{"compound": "AuPS4", "space_group": "I-4, no. 82", "method": "HSEsol", "remark": "doubtful: the step to a band edge, which was taken from another method's bands, may not hold here", "calculated electronic band gap [eV]": 0.5}
{"compound": "silver indium sulfide", "space_group": "Pna21, no. 33", "system": "(100)-oriented surface, 10.5 Å thick film", "method": "HSE06@PBE", "calculated electronic band gap [eV]": 1.9, "experimental value": "bulk AgInS2 (Pna21): band gap 1.98 eV (300 K, polarized electroreflectance)"}
{"compound": "wurtzite zinc selenide", "space_group": "P63mc, no. 186", "system": "(10-10)-oriented surface, 3.4 Å thick film", "method": "GLLB-SC", "calculated electronic band gap [eV]": 3.9, "experimental value": "bulk ZnSe (wurtzite, P63mc): band gap 2.8 eV"}
{"compound": "chalcopyrite NaPN2", "space_group": "I-42d, no. 122", "system": "(110)-oriented surface, 8.8 Å thick film", "method": "HSE06+D3(BJ)-ATM", "calculated electronic band gap [eV]": 4.4}
{"compound": "HfNi3", "space_group": "P63/mmc, no. 194", "system": "(0001)-oriented surface, 6.4 Å thick film", "method": "DFT (r2SCAN)", "calculated electronic band gap [eV]": 0.0}
{"compound": "Si2GeN4", "space_group": "P21/m", "system": "(010) surface, 4.4 Å film", "method": "DFT (LDA)", "calculated electronic band gap [eV]": 0.7}
{"compound": "Sn2GeSe6", "space_group": "P-31m, no. 162", "method": "PBEsol+D3", "remark": "doubtful: the gap is so narrow that the bands may be crossed or inverted", "calculated electronic band gap [eV]": 0.1}
{"compound": "ZnCdSeS", "space_group": "Pm, no. 6", "method": "HSE06@PBE", "calculated electronic band gap [eV]": 2.0, "experimental value": "Cd0.5Zn0.5S0.5Se0.5 (wurtzite, P63mc): band gap 2.45 eV (film, 300 K, optical transmission)"}
{"compound": "gallium(II) sulfide", "space_group": "R3m, no. 160", "system": "nanosheet, 3-layer-thick film", "method": "r2SCAN+D3(BJ)", "calculated electronic band gap [eV]": 2.1, "experimental value": "GaS (3-layer polytype, R3m): band gap 2.53 eV (nanostructure, optical)"}
{"compound": "AlSb", "space_group": "F-43m", "system": "(110) surface, 6.6 Å film", "method": "HSE06@PBE", "calculated electronic band gap [eV]": 0.6, "experimental value": "bulk AlSb (zincblende, F-43m): band gap 1.62 eV"}
{"compound": "PdAg2", "system": "slab model of the (001) surface, t_film ≈ 9 Å, surface ∥ parent {110}_cubic, outermost Ag → Cu", "method": "RPBE", "calculated electronic band gap [eV]": 0.0}
{"compound": "ZrHf2Nb2N5", "space_group": "Imm2", "method": "DFT-PBE", "calculated electronic band gap [eV]": 0.0}
{"compound": "MgCd2Zn2HgO6", "space_group": "Cm, no. 8", "method": "PBE0", "calculated electronic band gap [eV]": 2.1}
{"compound": "GaAlAsSb", "space_group": "R3m, no. 160", "system": "(11-20)-oriented surface, 10.6 Å thick film", "method": "DFT (r2SCAN)", "calculated electronic band gap [eV]": 0.8}
{"compound": "Ca5CdO6", "space_group": "P2/m", "method": "revPBE+D3(BJ)", "calculated electronic band gap [eV]": 3.1}
{"compound": "boron phosphide", "system": "slab model of the (110) surface, with a thickness of about 10 Å", "method": "DFT (r2SCAN)", "calculated electronic band gap [eV]": 0.8}
{"compound": "Al3PAs2", "space_group": "P3m1, no. 156", "method": "PBE0@PBE", "calculated electronic band gap [eV]": 2.7}
{"compound": "InAlN2", "space_group": "Pmn21", "method": "DFT-PBEsol", "calculated electronic band gap [eV]": 1.0, "experimental value": "Al0.5In0.5N (alloy, wurtzite, P63mc): optical gap 2.56 eV (film, sputtered on sapphire, degenerate n-type 10^20-10^21 cm-3, Burstein-Moss shifted)"}
{"compound": "CrMnTe2", "space_group": "P-3m1, no. 164", "system": "(11-20)-oriented surface, 8.4 Å thick film", "method": "DFT (LDA)", "calculated electronic band gap [eV]": 0.0}
{"compound": "ordered GaSe0.5S0.5", "system": "nanosheet", "method": "HSE03", "calculated electronic band gap [eV]": 2.7}
{"compound": "lead zirconate", "space_group": "P4mm, no. 99", "method": "DFT (LDA)", "calculated electronic band gap [eV]": 2.1}
{"compound": "ordered GaP0.25As0.75", "space_group": "R3m, no. 160", "system": "(11-20)-oriented surface, 10.1 Å thick film", "method": "HSE03", "calculated electronic band gap [eV]": 1.3, "experimental value": "GaP0.25As0.75 (alloy, F-43m): band gap 1.72 eV (film, photoluminescence)"}
{"compound": "monoclinic hafnium oxide", "method": "SCAN", "calculated electronic band gap [eV]": 4.4, "experimental value": "band gap 5.7 eV (monoclinic)"}
{"compound": "BaSr2ZrTi2O9", "space_group": "P-3m1, no. 164", "method": "DFT-PBEsol", "calculated electronic band gap [eV]": 2.2}